Calculated properties

When Li2SiO3 (lithium metasilicate) in Cmc21, orthorhombic is calculated with revPBE+D3, the E_form is -2.57 eV per atom. In the lab, it shows a formation enthalpy of -1649.5 kJ/mol (orthorhombic, 298.15 K). We ran PBE0 on α-cesium antimony chloride in P321, trigonal and found that its computed smallest direct gap is 3.90 eV. In the lab, Cs3Sb2Cl9 (orthorhombic beta phase, Pnma) shows an optical gap of 2.86 eV (UV-vis absorption). When γ-silver tungstate in Fd-3m, cubic (structure relaxed at the r²SCAN level) is calculated with HSE06 with spin-orbit coupling, the computed E_gap is 3.22 eV. In the lab, Ag2WO4 (Fd-3m) shows a band gap of 3.21 eV (powder, diffuse reflectance). When AlB2-type manganese diboride is calculated with PBEsol, the c-axis lattice parameter is 2.883 Å. Measurements on MnB2 (P6/mmm) find a = 3.009, c = 3.037 Å (hexagonal). We ran r²SCAN0 on Sr2SnSe5 in P21212 (on the r2SCAN+rVV10 structure) and found that its computed E_gap is 2.59 eV. We ran HSE06+D3 on calcite-type FeBO3 in R-3c (remark: D3 may have made this false; the highest polar mode's) and found that its TO phonon frequency at Γ is 1240 1/cm. When cubic silver molybdate is calculated with PBE, the frequency of the highest optical mode at Γ with LO–TO splitting is 832 1/cm. We ran rev-vdW-DF2 on CaFeSi2O6 in C2/c, monoclinic and found that its m_spin(Fe) is 3.40 μ_B. We ran BLYP on Th3P4-type La3Se4 and found that its volume per atom is 28.8 Å3/atom. Measurements on La3Se4 (I-43d) find a volume of 26.56 Å³/atom (diffraction). We ran revPBE on hexagonal Laves phase YOs2 and found that its volume per atom is 18.3 Å3/atom. When LaB6 (lanthanum hexaboride) in Pm-3m, cubic is calculated with BEEF-vdW, the E_form is -0.56 eV per atom. Experiment gives it a formation enthalpy of -400 kJ/mol (cubic hexaboride). When CsTmCdTe3 in Cmcm, orthorhombic (after r2SCAN+rVV10 structural relaxation) is calculated with r²SCAN0 (remark: 4f levels left out), the computed smallest direct gap is 3.17 eV. Measurements on it find a band gap of 2.01 eV (orthorhombic). When inyoite (CaB3O3(OH)5·4H2O) is calculated with BLYP, the bulk modulus B is 21 GPa. When ZrSnS3 in Pnma, orthorhombic is calculated with vdW-DF3-opt2, the volume per atom is 23.6 Å3/atom. Measurements on ZrSnS3 (Pnma) find a volume of 23.63 Å³/atom (295 K, diffraction). When magnesite (magnesium carbonate) in R-3c, rhombohedral is calculated with PBE, the elastic tensor component C33 is 141 GPa, the elastic tensor component C44 is 48.8 GPa and the elastic tensor component C66 is 82.6 GPa. When it is measured, the C33 is 156 GPa (ultrasonic), the C44 is 54.8 GPa (magnesite, 298 K) and the C66 is 93 GPa (Brillouin scattering). We ran HSE06+D3 on chromite (FeCr2O4) (remark: D3 may have made this false) and found that its bulk modulus B is 205 GPa. Experiment gives FeCr2O4 (Fd-3m) a bulk modulus of 203.3 GPa (chromite, spinel, single crystal, 298 K, adiabatic). We ran HSE06 on Mn3Ta2O8 in I41/a, tetragonal and found that its m_spin(Mn) is 4.28 μ_B. When hexagonal yttrium manganite in P63cm, hexagonal is calculated with revPBE+D3, the m_spin(Mn) is 3.06 μ_B. Experiment gives it an ordered moment of 3.3 μB (hexagonal, for Mn, 10 K, neutron powder diffraction). When pyrite-type osmium disulfide is calculated with r2SCAN, the E_coh is 5.17 eV per atom. When it is measured, the cohesive energy is 5.19 eV per atom. When orthorhombic samarium aluminate is calculated with AM05, the volume per atom is 10.4 Å3/atom. Experimentally, it has a volume of 10.46 Å³/atom (diffraction). We ran revPBE+D3 on ErFeO3 in Pnma and found that its E_form is -2.43 eV per atom. Experimentally, it has a formation enthalpy of -1400 kJ/mol (298.15 K, solid-state electrochemical cells and DSC). When B2 TiRu in Pm-3m, cubic is calculated with OFR2, the volume per atom is 14.2 Å3/atom. Measurements on TiRu (Pm-3m) find a volume of 14.47 Å³/atom (diffraction). We ran PBEsol on CdCl2 in R-3m and found that its E_form is -1.15 eV per atom. In experiments on it, the formation enthalpy is -392 kJ/mol (trigonal). We ran BEEF-vdW, with its ensemble's spread on AlCl3 (aluminum chloride) in C2/m, monoclinic and found that its E_form is -1.64 eV per atom. Measurements on it find a formation enthalpy of -704.2 kJ/mol (298.15 K). We ran HSE06+D3 on elpasolite cesium silver bismuth bromide and found that its frequency of the highest optical mode at Γ with LO–TO splitting is 187 1/cm. When Rb3Ta2AsS11 in Cc, monoclinic (after r2SCAN+rVV10 structural relaxation) is calculated with HSE06 with spin-orbit coupling, the computed smallest direct gap is 2.83 eV. In experiments on Rb3Ta2AsS11 (Cc), the optical gap is 2.21 eV (powder, electronic absorption spectroscopy). We ran RPA on Rh2S3 (rhodium(III) sulfide) in Pbcn, orthorhombic (structure relaxed at the r²SCAN level) and found that its E_form is -0.55 eV per atom. In the lab, it shows a formation enthalpy of -243 kJ/mol (orthorhombic, 298 K). We ran HSEsol on LaAu in Pnma, orthorhombic and found that its E_form is -0.82 eV per atom. When Co2MnGe in Fm-3m is calculated with RPBE, the magnetic moment is 1.25 Bohr magnetons per atom. Experimentally, it has a saturation moment per atom of 1.27 μB (low temperature compared to Tc, SQUID magnetometry). We ran PBEsol, harmonic, on the crystal relaxed again in that on rock-salt titanium nitride (remark: without LO-TO splitting) and found that its highest Γ-point phonon frequency is 535 1/cm. When V2AlC MAX phase in P63/mmc is calculated with rev-vdW-DF2, the isotropic shear modulus is 135 GPa, the polycrystalline Young's modulus E is 322 GPa, the Poisson coefficient ν in the isotropic approximation is 0.197, the elastic tensor component C11 is 343 GPa, the elastic tensor component C12 is 75.4 GPa and the elastic tensor component C13 is 108 GPa. In experiments on it, the shear modulus is 116 GPa (polycrystal, ultrasonic speeds of sound), the Young's modulus is 277 GPa (polycrystal, sound velocity) and the Poisson's ratio is 0.2 (211 MAX phase). We ran BEEF-vdW on spinel FeCr2S4 in Fd-3m and found that its E_form is -0.68 eV per atom. Experiment gives FeCr2S4 (Fd-3m) a formation enthalpy of -488 kJ/mol (at 298 K, by galvanic cell measurements).